- Mg6Hf2ZrIn3 in #12, at 4 GPa: MACE-MPA-0 (machine-learned potential) minimum optical phonon frequency ω_min at the Γ point (imaginary modes negative) 72.75 cm-1
- Sc4In3N7 in R3m, -4.5% uniaxial strain along [0001]: PET-OMat-S+D3(BJ) (machine-learned potential) cell volume per atom 11.6 Å³/atom
- MgNiIn in #107: WC formation enthalpy -0.11 eV atom⁻¹
- Ba2CaCdC4O12 in #6: GGA-PBEsol cell volume per atom 13.0 Å³/atom
- AuCu2SbS4 in #121, -2% uniaxial strain along [001]: PBEsol+D3(BJ) near-Fermi-level density of states (DOS, window half-width ≈ 0.2 eV) 0.141 states/eV per atom
- silver aluminum selenide in #156: mTASK calculated VBM–CBM gap 2.51 eV; vs experiment: AgAlSe2 (I-42d): band gap 2.55 eV
- AuRhCu2 in #123: GGA-PBEsol minimum optical phonon frequency ω_min at the Γ point (imaginary modes negative) 92.49 cm-1
- SrCaO4 in #5: GGA-PBEsol directional harmonic mean hole mass ⟨1/mh*⟩⁻¹ 1.495 m_0, modulus of rigidity (Hill average) 39.67 GPa, polycrystalline Young's modulus (Hill) 103.2 GPa, νH 0.301, polycrystalline longitudinal sound velocity 5.974 km/s
- Pt2CuZn in #123: HSE06 hybrid DFT calculated VBM–CBM gap 0.00 eV
- B5N3PAs in #44, +1.5% shear strain between [001] and [100]: GFN1-xTB (tight binding) ΔE vs. the undeformed cell 1.359 meV atom⁻¹, shearing stress (τ) 3.463 GPa
- KNaAg2C4N4 in #10, at 4 GPa: DFT-LDA cell volume per atom 14.4 Å³/atom
- Mo3Au2 in #139: r2SCAN meta-GGA (remark: without LO-TO splitting) maximum zone-center phonon frequency (no LO-TO splitting) 270 cm-1
- Nb2In in I4/mmm: HSE06 hybrid DFT formation enthalpy -0.06 eV atom⁻¹
- K4CdBi2 in #166: WC directional harmonic mean hole mass ⟨1/mh*⟩⁻¹ 1.214 m_0
- Au2HgSiS2Se2 in #5, on the lattice of Ag2HgSiS2Se2: r2SCAN meta-GGA calculated VBM–CBM gap 1.50 eV
- Ca3Tl3SeS2Cl3 in Cm, +1% uniaxial strain along [100]: DD-r²SCANH calculated minimum direct energy gap 4.257 eV
- MgCd4Te5 in #160, +2.25% uniaxial strain along [1-100], other dimensions held: GGA-PBEsol (remark: without LO-TO splitting) maximum zone-center phonon frequency (no LO-TO splitting) 254 cm-1
- B2Cl3I3 in #174, at 1.5 GPa: DD-PBE0 calculated minimum direct energy gap 4.695 eV
- ZnCd2Se3 in #156, -3% uniaxial strain along [0001]: HSE06 hybrid DFT calculated minimum direct energy gap 1.628 eV, ΔE vs. the undeformed cell 5.545 meV atom⁻¹, uniaxial stress σ (positive in tension) -2.143 GPa; vs experiment: unstrained ZnCd2Se3 (alloy, P63mc): band gap 1.99 eV (295 K, photoluminescence)
- MgLa2VO6 in #148: MS-PBEl largest on-site spin moment 0.936 Bohr magnetons
- CuAgZnSiSe4 in #82: PET-MAD-S 1.6+D3(BJ) (machine-learned potential) minimum optical phonon frequency ω_min at the Γ point (imaginary modes negative) 45.56 cm-1
- AcCuF6 in C2/m: HISS cell volume per atom 12.6 Å³/atom
- Sc3HfGa2C2 in P3m1: DFT-LDA near-Fermi-level density of states (DOS, window half-width ≈ 0.2 eV) 0.551 states/eV per atom
- TaCuGeSi in #129: MS-B86bl near-Fermi-level density of states (DOS, window half-width ≈ 0.2 eV) 0.221 states/eV per atom